DFT results

Formula	Symmetry	Case	Functional	Remark	Result	expt.
ordered AuGaS₁.₅Se₀.₅	Pm, monoclinic	-	PBE+D3(BJ)	-	D(E) averaged from about 0.2 eV below to about 0.2 eV above EF 0.256 states/eV per atom	-
VNiSi	F4̄3m, cubic	-	DFT-PBEsol	-	D(E) averaged from about 0.2 eV below to about 0.2 eV above EF 1.324 states/eV per atom; ⟨vF⟩ 1.445 10⁵ m/s; spin polarization P close to the Fermi level 77.69 %; VRH shear modulus G 80.47 GPa; VRH Young's modulus 210.8 GPa; single-crystal elastic constant C11 270.7 GPa	-
ordered W₀.₅Mo₀.₅N	P3̄m1, trigonal	-	DFT-PBE	-	D(E) averaged from about 0.2 eV below to about 0.2 eV above EF 0.431 states/eV per atom; ⟨vF⟩ 7.431 10⁵ m/s	-
cubic SrRuO3	Pm-3m	-	AM05	doubtful	D(E) averaged from about 0.2 eV below to about 0.2 eV above EF 0.643 states/eV per atom; max. atomic spin moment ms 0.902 Bohr magnetons	SrRuO3 (perovskite, Pnma): ordered moment 1.4 μB (for Ru, neutron diffraction)
hcp Co	P63/mmc	+1% uniaxial strain along [0001]	DFT (LDA)	-	D(E) averaged from about 0.2 eV below to about 0.2 eV above EF 0.917 states/eV per atom; ⟨vF⟩ 3.551 10⁵ m/s; spin polarization P close to the Fermi level -50.65 %; max. atomic spin moment ms 1.530 Bohr magnetons	unstrained Co (P63/mmc): ordered moment 1.71 μB (powder, for Co)
BiSbTe₃	Cm, monoclinic	3 GPa	PBE+D3(BJ)	doubtful	D(E) averaged from about 0.2 eV below to about 0.2 eV above EF 0.122 states/eV per atom	-
TaSi₃C₃Sn	R3m, rhombohedral	-	vdW-DF-cx	-	D(E) averaged from about 0.2 eV below to about 0.2 eV above EF 0.415 states/eV per atom	-
AgCo₂Ni	Pmm2, orthorhombic	-	DFT (r2SCAN)	-	D(E) averaged from about 0.2 eV below to about 0.2 eV above EF 0.900 states/eV per atom; ⟨vF⟩ 2.956 10⁵ m/s; spin polarization P close to the Fermi level -68.70 %; max. atomic spin moment ms 2.024 Bohr magnetons	-
B2NAs	C2/m	on the lattice of B2NP	vdW-DF-cx	-	D(E) averaged from about 0.2 eV below to about 0.2 eV above EF 0.297 states/eV per atom	-
PbZn4S5	I4/mmm	-	DFT-PBEsol	doubtful	D(E) averaged from about 0.2 eV below to about 0.2 eV above EF 0.119 states/eV per atom	-
Ni3Cu3Sn2	Pmm2	+1% biaxial strain in the (001) plane, other dimensions held	DFT-PBE	-	D(E) averaged from about 0.2 eV below to about 0.2 eV above EF 0.560 states/eV per atom; E(ε) − E(0) 2.284 meV per atom	-
Si₄C₃Ge	Amm2, orthorhombic	under uniaxial strain of +1% in the [001] direction	DFT (r2SCAN)	-	D(E) averaged from about 0.2 eV below to about 0.2 eV above EF 0.094 states/eV per atom; E(ε) − E(0) 0.934 meV per atom; stress along the uniaxial loading direction (positive for tension) 2.422 GPa	-
hcp Ag	P63/mmc	-	DFT (r2SCAN)	-	D(E) averaged from about 0.2 eV below to about 0.2 eV above EF 0.267 states/eV per atom; VRH shear modulus G 30.32 GPa; VRH Young's modulus 82.91 GPa; single-crystal elastic constant C11 155.1 GPa; single-crystal elastic constant C12 93.33 GPa; single-crystal elastic constant C13 69.41 GPa	Ag (Fm-3m): shear modulus 30.3 GPa (293 K, isotropic aggregate), Young's modulus 78 GPa
ordered Sn₀.₄Ge₀.₂Si₀.₄	R3m, rhombohedral	under biaxial strain of -1% in the (0001) plane	DFT (LDA)	-	D(E) averaged from about 0.2 eV below to about 0.2 eV above EF 0.028 states/eV per atom; E(ε) − E(0) 2.503 meV per atom; average in-plane normal stress (+ tensile, − compressive) -1.617 GPa	-
FeO	Fm3̄m, cubic	-	revPBE	-	D(E) averaged from about 0.2 eV below to about 0.2 eV above EF 0.643 states/eV per atom; ⟨vF⟩ 3.129 10⁵ m/s; spin polarization P close to the Fermi level -99.82 %; max. atomic spin moment ms 3.740 Bohr magnetons	ordered moment 4.03 μB (for Fe, for the composition Fe₀.₉₉O, at 8 K, by neutron diffraction, on a powder)
CoNiCu	P3m1, trigonal	-	SCAN	-	D(E) averaged from about 0.2 eV below to about 0.2 eV above EF 0.828 states/eV per atom; ⟨vF⟩ 3.652 10⁵ m/s; spin polarization P close to the Fermi level -65.28 %; max. atomic spin moment ms 1.913 Bohr magnetons	-
WReS₂Te₂	P6̄m2, hexagonal	lattice parameters set to VReS₂Te₂ values	rev-vdW-DF2	-	D(E) averaged from about 0.2 eV below to about 0.2 eV above EF 0.468 states/eV per atom	-
RuCuAg	I4mm, tetragonal	under biaxial strain of +1.5% in the (110) plane, other dimensions fixed	DFT-PBEsol	-	D(E) averaged from about 0.2 eV below to about 0.2 eV above EF 0.919 states/eV per atom; ⟨vF⟩ 3.857 10⁵ m/s; E(ε) − E(0) 6.902 meV per atom; average in-plane normal stress (+ tensile, − compressive) 5.382 GPa	-
ScIn2Sb2As	P-6m2	-	PBE+D3(BJ)	doubtful	D(E) averaged from about 0.2 eV below to about 0.2 eV above EF 0.101 states/eV per atom	-
Lu2IrNi	Fm-3m	-	DFT-PBEsol	-	D(E) averaged from about 0.2 eV below to about 0.2 eV above EF 0.487 states/eV per atom; ⟨vF⟩ 6.412 10⁵ m/s	-
MoReTe₄	P6̄m2, hexagonal	2 GPa	rVV10	-	D(E) averaged from about 0.2 eV below to about 0.2 eV above EF 0.585 states/eV per atom; spin polarization P close to the Fermi level 26.32 %; max. atomic spin moment ms 0.447 Bohr magnetons	-
CrNbCSi	R3m, rhombohedral	4.5 GPa	DFT-PBEsol	-	D(E) averaged from about 0.2 eV below to about 0.2 eV above EF 0.945 states/eV per atom; ⟨vF⟩ 2.616 10⁵ m/s; max. atomic spin moment ms 0.064 Bohr magnetons; spin polarization P close to the Fermi level -4.39 %	-
Pt₂Ge	P6₃/mmc, hexagonal	lattice parameters set to Co₂Ge values	DFT-PBEsol	-	D(E) averaged from about 0.2 eV below to about 0.2 eV above EF 0.409 states/eV per atom	-
LaCo₂GeSi	I4mm, tetragonal	-	RPBE	-	D(E) averaged from about 0.2 eV below to about 0.2 eV above EF 0.819 states/eV per atom	-